First-principles data

ordered SnSe0.8Te0.2 [R-3m, No. 166] by PET-MAD-S 1.6 (machine-learned potential) → energy of formation -0.39 eV per atom
AuCrTe4 [P2/m, No. 10] by PET-OMat-S (machine-learned potential) (remark: not the ground state) → energy of formation -0.17 eV per atom
L12 TiAl3 [Pm-3m] by r2SCAN → energy of formation -0.42 eV per atom [lab value: TiAl3 (I4/mmm): formation enthalpy = -34 kcal/mol]
Cu4InLa [F-43m, No. 216] by HSE06 → energy of formation -0.28 eV per atom
AuInLaPt [R3m, No. 160] by HSE06 (remark: doubtful: it includes the strain energy of another functional's geometry) → energy of formation -0.88 eV per atom
PbMg3SSe3 [Pmm2] by PBEsol → energy of formation -0.99 eV per atom
Cu2KNaTe2 [P-3m1, No. 164] by r2SCAN+rVV10 (remark: doubtful: it includes the strain energy of another functional's geometry) → energy of formation -0.64 eV per atom
Cl5FKPdRb2 [Cm, No. 8] by vdW-DF2 → energy of formation -1.76 eV per atom
Sr2BeP2 [Cmc21] by HSE06 → energy of formation -1.00 eV per atom
NbNi4Pt [F-43m, No. 216] by AM05 → energy of formation -0.39 eV per atom
platinum ditelluride [I4/mmm, No. 139] by rev-vdW-DF2 → energy of formation 0.27 eV per atom [lab value: PtTe2 (P-3m1): formation enthalpy = -81 kJ/mol (powder, 298.15 K, calorimetry)]
ordered CdS0.75Te0.25 [P-4m2, No. 115] by HSE06 (remark: doubtful: it includes the strain energy of another functional's geometry) → energy of formation -0.71 eV per atom
CuRu [P4mm, No. 99] by BLYP → energy of formation 0.21 eV per atom
ZrVCSi [P-3m1] by rSCAN (remark: doubtful: it includes the strain energy of another functional's geometry) → energy of formation -0.67 eV per atom
Hf2Se8TiZr [C2/m, No. 12] by HSE06 (remark: doubtful: it includes the strain energy of another functional's geometry) → energy of formation -1.46 eV per atom
AgBiCd [C2/m, No. 12] by HSE06 → energy of formation 0.03 eV per atom
N3TaV2 [P63mc, No. 186] by r2SCAN → energy of formation -0.95 eV per atom
Co4MnPd [P2/m, No. 10] by PBEsol → energy of formation 0.10 eV per atom
Ca2Ga3Mg [R-3m, No. 166] by BLYP → energy of formation -0.39 eV per atom
MgHgS2 [Pmn21] by PET-OMAD-S (machine-learned potential) → energy of formation -0.80 eV per atom
Al5As6In [C222, No. 21] by WC (remark: doubtful: it includes the strain energy of another functional's geometry) → energy of formation -0.42 eV per atom
InAl3Sb2As2 [R3m] by PET-OMAD-S (machine-learned potential) → energy of formation -0.20 eV per atom
BeGe2PSb3Zn [P1, No. 1] by PBEsol → energy of formation 0.00 eV per atom
Mg4CuAg2 [R-3m] by r2SCAN+SOC → energy of formation -0.09 eV per atom
HfPdPtZn [F-43m, No. 216] by vdW-DF-cx (remark: doubtful: it includes the strain energy of another functional's geometry) → energy of formation -0.80 eV per atom
Lu3Ni4Sb4Y [P-43m, No. 215] by r2SCAN+rVV10 → energy of formation -0.98 eV per atom
BaCu2Ge2Y [P-3m1, No. 164] by OFR2 (remark: doubtful: it includes the strain energy of another functional's geometry) → energy of formation -0.59 eV per atom
PtV4 [R-3m, No. 166] by LDA → energy of formation -0.30 eV per atom
Zn7Se2Te5 [R3m] by r2SCAN+D3(BJ)+SOC (remark: doubtful: it includes the strain energy of another functional's geometry) → energy of formation -0.58 eV per atom
Ru3Zn [Pmmm, No. 47] by PBEsol → energy of formation 0.12 eV per atom
La2Ni2GeP [P-6m2] by MACE-MPA-0 (machine-learned potential) → energy of formation -0.95 eV per atom
BiRhTi [F-43m, No. 216] by RPA@r2SCAN → energy of formation -0.58 eV per atom